Computed values

crystal; symmetry; system; functional; remark; result; expt.
MnTe2Zn; No. 160; -; GGA-PBEsol; not the ground state; atomic volume 29.0 Å³/atom; -
C2GeSi3; No. 9; +2.4% equibiaxial strain in (001); r²SCAN; -; "cell length a 5.948 Å; lattice parameter b 10.33 Å; c lattice constant 5.723 Å; ρ_calc 3.619 g/cc; ⟨d_NN⟩ 2.004 Å; shortest Si nearest-neighbour distance 1.943 Å"; -
Hf2S6Zr; No. 148; +1.5% equibiaxial strain in (0001); PBE+D3(BJ); -; "cell length a 6.346 Å; c lattice constant 17.12 Å; ρ_calc 5.343 g/cc; ⟨d_NN⟩ 2.549 Å; shortest Hf nearest-neighbour distance 2.547 Å; distance from hafnium to the furthest atom in its first coordination sphere 2.547 Å"; -
Hg2TeS; Fmmm; -; LDA; -; atomic volume 24.5 Å³/atom; -
bcc Mo; -; at 9 gigapascals; GGA-PBEsol; -; atomic volume 14.9 Å³/atom; Mo (Im-3m) at ambient pressure: volume = 15.57 Å³/atom (diffraction)
3R-MoSSe; -; -; PBE+D3(BJ); -; formation energy from the elements -0.84 eV per atom; -
InAlSb2; Cm; +0.5% biaxial strain in the (100) plane; GGA-PBE; -; atomic volume 26.1 Å³/atom; -
FISr; No. 194; -; GGA-PBEsol; -; calculated band gap 3.59 eV; -
Sr2HfZrO6; Pmma; -; SevenNet-l3i5 (machine-learned potential); -; atomic volume 14.2 Å³/atom; -
MgMnO3; No. 140; -; PET-OMat-S (machine-learned potential); -; atomic volume 9.9 Å³/atom; -
InN6Sc5; No. 65; +1% equibiaxial strain in (100); r²SCAN; -; "distance from indium to the furthest atom in its first coordination sphere 2.366 Å; lattice strain Δd/d_0 of the (100) planes -0.609 %"; -
SnSi3C2Ge2; Cmm2; at 5 GPa; r²SCAN; -; "cell length a 6.243 Å; lattice parameter b 7.636 Å; c lattice constant 5.239 Å; ρ_calc 4.950 g/cc; ⟨d_NN⟩ 2.055 Å; shortest Si nearest-neighbour distance 1.881 Å"; -
Ge4SSeTe2; No. 6; -1.5% equibiaxial strain in (010); GGA-PBEsol; -; "cell length a 4.089 Å; lattice parameter b 4.033 Å; c lattice constant 11.29 Å; ρ_calc 5.867 g/cc; ⟨d_NN⟩ 2.654 Å; shortest Se nearest-neighbour distance 2.628 Å"; -
Mg3SSe5Zn3; No. 8; +2.25% (001) biaxial strain, out-of-plane dimension fixed; r²SCAN; -; "⟨d_NN⟩ 2.488 Å; shortest Zn nearest-neighbour distance 2.433 Å; distance from zinc to the furthest atom in its first coordination sphere 2.555 Å"; -
AgBO2; No. 122; -; HSE06@PBE; -; calculated band gap 2.76 eV; -
CoGeMgO4; No. 74; -0.5% equibiaxial strain in (010); MACE-MPA-0 (machine-learned potential); -; atomic volume 10.8 Å³/atom; -
MgO2Zn; No. 123; -; LDA; doubtful: it includes the strain energy of another functional's geometry; relative energy vs. C2/m ordering -5.293 meV/atom; -
Si7Sn5; No. 156; -; SevenNet-l3i5 (machine-learned potential); -; "C44 23.98 GPa; Poisson's ratio (Hill) 0.304; Vickers hardness H_V from an empirical formula 3.976 GPa; isotropic aggregate V_P 4.748 km s⁻¹; polycrystalline shear wave velocity 2.521 km s⁻¹; θ_D from the mean sound velocity 281.7 K"; -
Au3Cu3Sn2; No. 187; +1% equibiaxial strain in (0001); r²SCAN; -; "cell length a 6.185 Å; c lattice constant 4.139 Å; ρ_calc 12.34 g/cc; ⟨d_NN⟩ 2.719 Å; shortest Cu nearest-neighbour distance 2.703 Å; distance from copper to the furthest atom in its first coordination sphere 3.136 Å"; -
wurtzite AsGa; -; applied [11-20]–[1-100] shear of +6.75%; GGA-PBEsol; doubtful: the gap is so narrow that the bands may be crossed or inverted; calculated lowest direct band-gap energy E_dir 0.127 eV; unstrained AsGa (sphalerite, F-43m): band gap = 1.43 eV (at Γ)
Li2O3Si; No. 36; -; rigid-ion Morse (force field); -; B_0 86 GPa; -
SSeSn2; -; freestanding sheet; GGA-PBE; -; E_vac − E_CBM 3.28 eV; -
AlFeO6Y2; No. 123; at 12 gigapascals; PBE+U; -; total magnetic moment per atom 0.48 μB/atom; -
Mn4Sb2Sn2O13; P1; -; PBE+U; -; formation energy from the elements -1.93 eV per atom; -